Simulation summary

When SrMn2N2 [I4/mmm] is calculated with r2SCAN, the volume is 13.4 Å^3/atom.

We ran r²SCAN+U on La1 Mo1 Na1 Ni1 O6 [R3] (element: Na) and found that its average deinsertion voltage Vav (100% of Na removed) is 4.53 V.

We ran r2SCAN on SrCdOsO5 [C2/c] and found that its crystallographic density Dx is 7.19 g cm⁻³ and its cohesive energy of the solid is 4.81 eV/atom.

We ran r2SCAN on As1 Co6 Ge2 Mn3 [Immm] and found that its net magnetization is 1.33 μ_B/atom.

We ran PBE on Ni1 Sb4 Zr2 [P-4m2] and found that its crystallographic density Dx is 7.66 g cm⁻³, its energy above the convex hull of competing phases is 63 meV atom⁻¹, its cohesive energy of the solid is 4.48 eV/atom and its total density of states (TDOS) at EF is 0.40 per eV per atom.

We ran r2SCAN on C1 Mo1 Ta1 [Pca21] and found that its K0 is 297 GPa.

We ran r²SCAN+U on Co1 O3 Rb2 [Cmcm] and found that its crystallographic density Dx is 4.64 g cm⁻³ and its energy above the convex hull of competing phases is 45 meV atom⁻¹.

When Be1 C1 Li2 [P63/mmc] is calculated with r2SCAN, the net magnetization is 0.00 μ_B/atom.

When Ca2 Mn1 Mo1 O6 [P-1] is calculated with r²SCAN+U, the crystallographic density Dx is 4.60 g cm⁻³ and the energy above the convex hull of competing phases is 19 meV atom⁻¹.

When Ca2EuNbO6 [R3] is calculated with r2SCAN, the heat of formation is -3.19 eV/atom.

We ran r²SCAN+U on cotunnite-type UO2 and found that its maximum local magnetic moment is 1.68 μB, its spontaneous magnetization is 0.00 T and its min(E_non-FM) − EFM is -5 meV per magnetic atom. In experiments on UO2 (Fm-3m), the ordered moment is 1.8 μB (for U, neutron diffraction).

When NiTcO2(OH)2 [Fdd2] is calculated with a study of an altermagnet's splitting in HSE06 (with r²SCAN's k-mesh correction) (remark: from a coarse k-mesh), the average altermagnetic spin splitting (HSE06) is 0.062 eV.

When C1 Li6 S1 [P4/mmm] is calculated with r²SCAN+rVV10, the crystallographic density Dx is 1.66 g cm⁻³, the energy above the convex hull of competing phases is 292 meV atom⁻¹ and the cohesive energy of the solid is 2.87 eV/atom.

When Mo3 Se4 [R-3] is calculated with r2SCAN, the crystallographic density Dx is 6.46 g cm⁻³, the cohesive energy of the solid is 4.46 eV/atom and the total density of states (TDOS) at EF is 0.507 per eV per atom. Experiment gives Mo3 Se4 (R-3) a density of 6.8 g/cm³ (X-ray density from lattice parameters).

We ran r²SCAN+rVV10 on Au1 S1 Tl1 [Pmma] and found that its crystallographic density Dx is 9.29 g cm⁻³, its energy above the convex hull of competing phases is 22 meV atom⁻¹ and its cohesive energy of the solid is 3.37 eV/atom.

When Cr6 Ge1 Se1 [Pm-3] is calculated with PBE, the crystallographic density Dx is 8.00 g cm⁻³, the energy above the convex hull of competing phases is 221 meV atom⁻¹, the cohesive energy of the solid is 3.83 eV/atom and the total density of states (TDOS) at EF is 0.82 per eV per atom.

We ran r²SCAN+U on F6 Rb2 Ti1 [P-3m1] and found that its heat of formation is -3.52 eV/atom.

When CdI2-type TiCl2 is calculated with r²SCAN+U+rVV10, the transport spin polarization for the optimal current direction is 0.0 %, the largest altermagnetic splitting between spin-up and spin-down bands is 0.00 eV and the mean altermagnetic spin-splitting energy ⟨ΔE⟩ is 0.000 eV.

We ran r2SCAN on Ir3 Pt1 S6 [Pc] and found that its heat of formation is -0.42 eV/atom.

We ran r2SCAN on Li1 Na1 S4 Ta2 [Pnnm] and found that its crystallographic density Dx is 6.42 g cm⁻³, its energy above the convex hull of competing phases is 19 meV atom⁻¹ and its cohesive energy of the solid is 5.19 eV/atom.

When B4 Eu1 O7 [P1] is calculated with r2SCAN (remark: the magnetic order is undecided), the net magnetization is 0.58 μ_B/atom.

We ran HSE06 on Cu2 K1 Nb1 S4 [Ama2] and found that its theoretical E_gap is 2.68 eV.

We ran r²SCAN+rVV10 on Al1 Li1 O2 [Pna21] and found that its volume is 10.0 Å^3/atom. Measurements on Al1 Li1 O2 (P41212) find a volume of 10.52 Å³/atom (diffraction).

We ran GW (G₀W₀@r²SCAN) on BeTe [F-43m] (start: r²SCAN) and found that its theoretical E_gap is 3.26 eV. Experimentally, it has a band gap of 2.8 eV.

When Ca2 Cl1 O3 V1 [P4/nmm] is calculated with r2SCAN, the maximum local magnetic moment is 1.36 μB, the spontaneous magnetization is 0.00 T, the magnitude of the spin polarization at the Fermi level is 0.0 % and the min(E_non-FM) − EFM is -4 meV per magnetic atom.

We ran r2SCAN on Li4Sr [I4/mmm] and found that its heat of formation is 0.04 eV/atom.

We ran r2SCAN on MgSn2F6 [P21/c] and found that its crystallographic density Dx is 3.97 g cm⁻³, its energy above the convex hull of competing phases is 21 meV atom⁻¹ and its cohesive energy of the solid is 4.36 eV/atom.

We ran r2SCAN on Ni5 Pt1 Zn2 [I4/mmm] and found that its theoretical E_gap is 0.00 eV.

When B3 F1 O4 [P21] is calculated with the Bethe-Salpeter equation (on r²SCAN's bands), the BSE-calculated electron–hole binding energy of the lowest-lying spin-singlet exciton is 1.369 eV, the splitting between the lowest singlet and the lowest bright exciton is 264 meV, the energy of the first non-dark singlet exciton relative to the lowest singlet is 179 meV, the total oscillator strength of the lowest bright exciton is 4.13 per nm³, the first bright exciton's oscillator strength in its most strongly absorbed polarisation is 12.4 per nm³ and the exciton singlet–triplet splitting is 191.0 meV.

When Co1 Ga2 Mn5 [Pmn21] is calculated with r2SCAN, the net magnetization is 0.00 μ_B/atom.

When Ca1 Fe3 O5 [Cmcm] is calculated with r²SCAN+U, the heat of formation is -2.03 eV/atom.

When FeCr2Se4 [C2/m] is calculated with r²SCAN+rVV10, the net magnetization is 0.00 μ_B/atom.